Ba₃Mo₂O₉ (No. 167), sodium interstitial by the study of a defect (r2SCAN, against HSE06's band edges, with one trapped carrier's self-interaction removed) → defect's formation energy in mid-gap, under the growth that favours it 1.57 eV, interstitial's formation energy in mid-gap, from its element 0.31 eV
Ga₂O₂Y₅ (No. 74) by DFT (r2SCAN) → volume 22 Å³/atom
(10-10)-oriented hexagonal close-packed Tm surface by DFT (r2SCAN) → work function 3.5 eV; vs measured: Tm (P63/mmc): work function 3.1 eV (polycrystal, experimental value quoted from Rare Earth Metals and Alloys)
(112)-oriented NbO₈Rb₃ surface (No. 121) by DFT (r2SCAN) → surface energy 0.4 J/m2